At the rSCAN level, B2 InPd (pressurized to 5 GPa) shows a mean density of states in a window of roughly ±0.2 eV centred on EF of 0.304 states/eV per atom and a ⟨vF⟩ of 11.79 10⁵ m/s.
According to PBE, Pt2Au (P-3m1) (on the lattice of Pt2Pd) has a mean density of states in a window of roughly ±0.2 eV centred on EF of 1.163 states/eV per atom and a ⟨vF⟩ of 4.148 10⁵ m/s.
At the LDA level, Co3In2Bi2 (C2/m) shows a mean density of states in a window of roughly ±0.2 eV centred on EF of 0.955 states/eV per atom, a spin polarization ratio near the Fermi energy of -40.72 % and a largest local magnetic moment (spin contribution) of 1.210 Bohr magnetons.
According to PBEsol, Fe2O6SrZr (P4/mmm) (pressurized to 12 GPa) has a mean density of states in a window of roughly ±0.2 eV centred on EF of 0.535 states/eV per atom, a spin polarization ratio near the Fermi energy of -56.79 % and a largest local magnetic moment (spin contribution) of 1.439 Bohr magnetons.
According to rev-vdW-DF2, BiSe4Ta (P-6m2) (-1.5% isotropic strain within the (0001) plane) has a mean density of states in a window of roughly ±0.2 eV centred on EF of 0.757 states/eV per atom.
At the PBEsol level, Cr2ZrTiN4 (Pmm2) (+0.5% uniaxial strain along [010]) shows a mean density of states in a window of roughly ±0.2 eV centred on EF of 0.265 states/eV per atom, a spin polarization ratio near the Fermi energy of -51.29 %, a largest local magnetic moment (spin contribution) of 2.256 Bohr magnetons, a strain energy of 0.350 meV per atom and a uniaxial stress σ (positive in tension) of 2.526 GPa.
According to PBE, CuLiSb (P63mc) has a mean density of states in a window of roughly ±0.2 eV centred on EF of 0.451 states/eV per atom.
According to RPBE, a sheet of RuCoCl6 has a mean density of states in a window of roughly ±0.2 eV centred on EF of 0.800 states/eV per atom, a spin polarization ratio near the Fermi energy of -96.37 % and a largest local magnetic moment (spin contribution) of 0.728 Bohr magnetons.
According to PBEsol, N3Ti2Zr (P-3m1) (+1.5% isotropic strain within the (10-10) plane) has a mean density of states in a window of roughly ±0.2 eV centred on EF of 0.373 states/eV per atom, a strain energy of 7.627 meV per atom and an avg. in-plane stress (+ = tension) of 8.017 GPa.
According to PBE, Sb2AlP3 (P3m1) has a mean density of states in a window of roughly ±0.2 eV centred on EF of 0.088 states/eV per atom.
At the rSCAN level, Ge2Si2WZr (C2) (cell parameters taken from TiWGe2Si2) shows a mean density of states in a window of roughly ±0.2 eV centred on EF of 0.253 states/eV per atom.
At the PBE level, europium iron arsenide (I4/mmm) (remark: doubtful) shows a mean density of states in a window of roughly ±0.2 eV centred on EF of 0.909 states/eV per atom and a spin polarization ratio near the Fermi energy of 40.24 %.
According to rVV10, C3Si2Ta (P3m1) has a mean density of states in a window of roughly ±0.2 eV centred on EF of 0.346 states/eV per atom.
At the r2SCAN level, CuRh (Pm-3m) shows a mean density of states in a window of roughly ±0.2 eV centred on EF of 0.669 states/eV per atom, a ⟨vF⟩ of 4.837 10⁵ m/s, a spin polarization ratio near the Fermi energy of -68.01 % and a largest local magnetic moment (spin contribution) of 1.006 Bohr magnetons.
At the PBEsol level, indium metal (I4/mmm) shows a mean density of states in a window of roughly ±0.2 eV centred on EF of 0.469 states/eV per atom, a ⟨vF⟩ of 14.33 10⁵ m/s, a direction-averaged Drude plasma frequency of 10.05 eV, an in-plane Drude plasma frequency of 10.14 eV, a Drude ħω_p (c-axis component) of 9.871 eV and a ρ0λ averaged over transport directions of 7.503 10⁻¹⁶ Ω m². As measured, In (I4/mmm) has a plasma energy of 10.9 eV (unrestricted Drude plus two-Lorentz fit).
At the PBE level, PtNi3Ge2Si2 (Pm) (-4.5% uniaxial strain along [001]) shows a mean density of states in a window of roughly ±0.2 eV centred on EF of 0.287 states/eV per atom, a strain energy of 11.96 meV per atom and a uniaxial stress σ (positive in tension) of -6.002 GPa.
At the PBE level, ordered W0.5Mo0.5Sb (P-6m2) (+1.6% isotropic strain within the (10-10) plane) shows a mean density of states in a window of roughly ±0.2 eV centred on EF of 0.556 states/eV per atom, a ⟨vF⟩ of 4.787 10⁵ m/s, a strain energy of 7.678 meV per atom and an avg. in-plane stress (+ = tension) of 3.770 GPa.
According to PBE, C2Hf2NZr (I4mm) has a mean density of states in a window of roughly ±0.2 eV centred on EF of 0.206 states/eV per atom, a direction-averaged Drude plasma frequency of 5.408 eV, an in-plane Drude plasma frequency of 5.468 eV, a Drude ħω_p (c-axis component) of 5.287 eV, a ρ0λ averaged over transport directions of 14.02 10⁻¹⁶ Ω m² and a basal-plane ρλ of 13.73 10⁻¹⁶ Ω m².
According to LDA, D023 zirconium trialuminide (I4/mmm) has a mean density of states in a window of roughly ±0.2 eV centred on EF of 0.263 states/eV per atom.
According to PW91, Mn2STe (R3m) has a mean density of states in a window of roughly ±0.2 eV centred on EF of 0.545 states/eV per atom, a ⟨vF⟩ of 1.793 10⁵ m/s, a spin polarization ratio near the Fermi energy of -48.39 % and a largest local magnetic moment (spin contribution) of 4.242 Bohr magnetons.
At the r2SCAN level, Bi2RuVO6 (P4/mmm) (remark: doubtful: the run may have ended in a false, metastable or unconverged electronic or spin state) shows a mean density of states in a window of roughly ±0.2 eV centred on EF of 0.652 states/eV per atom and a largest local magnetic moment (spin contribution) of 0.001 Bohr magnetons.
According to TPSS, Co2Pd (P4/mmm) has a mean density of states in a window of roughly ±0.2 eV centred on EF of 1.219 states/eV per atom, a ⟨vF⟩ of 2.720 10⁵ m/s, a spin polarization ratio near the Fermi energy of -78.32 % and a largest local magnetic moment (spin contribution) of 2.052 Bohr magnetons.
According to PBEsol, AlBaGe (P-6m2) (+0.75% isotropic strain within the (0001) plane) has a mean density of states in a window of roughly ±0.2 eV centred on EF of 0.563 states/eV per atom, a ⟨vF⟩ of 4.520 10⁵ m/s, a strain energy of 1.179 meV per atom and an avg. in-plane stress (+ = tension) of 0.865 GPa.
At the AM05 level, Al4NiRu (R-3m) (+2% isotropic strain within the (10-10) plane) shows a mean density of states in a window of roughly ±0.2 eV centred on EF of 0.542 states/eV per atom.
According to RPBE, NiRu3Y2 (R-3m) (+3% equibiaxial strain in (11-20), other strain components zero) has a mean density of states in a window of roughly ±0.2 eV centred on EF of 0.801 states/eV per atom.
At the PBEsol level, AlBP2 (P-3m1) shows a mean density of states in a window of roughly ±0.2 eV centred on EF of 0.314 states/eV per atom.
At the PBE level, an atomically thin sheet of HfNbS4 (uniaxial ε = -1.2% along the shortest lattice translation) shows a mean density of states in a window of roughly ±0.2 eV centred on EF of 0.344 states/eV per atom.
At the PBE level, B2CoPd3 (Fmm2) (cell parameters taken from CoNi3B2) shows a mean density of states in a window of roughly ±0.2 eV centred on EF of 0.542 states/eV per atom, a spin polarization ratio near the Fermi energy of -10.76 % and a largest local magnetic moment (spin contribution) of 0.256 Bohr magnetons.
At the PBE level, Al2CuNi (R3m) (cell parameters taken from NiAgAl2) (remark: doubtful) shows a mean density of states in a window of roughly ±0.2 eV centred on EF of 0.512 states/eV per atom.
According to PBE, 1T-palladium ditelluride (-0.8% isotropic strain within the (0001) plane) has a mean density of states in a window of roughly ±0.2 eV centred on EF of 0.487 states/eV per atom, a ⟨vF⟩ of 6.619 10⁵ m/s, a strain energy of 1.179 meV per atom and an avg. in-plane stress (+ = tension) of -0.903 GPa.
At the rev-vdW-DF2 level, HgSnS2 (P4mm) (remark: doubtful) shows a mean density of states in a window of roughly ±0.2 eV centred on EF of 0.203 states/eV per atom.
At the PBE level, HfNiSi4Ti2 (Pm) ([001] axis strained by -1.5%, remaining dimensions unchanged) shows a mean density of states in a window of roughly ±0.2 eV centred on EF of 0.489 states/eV per atom.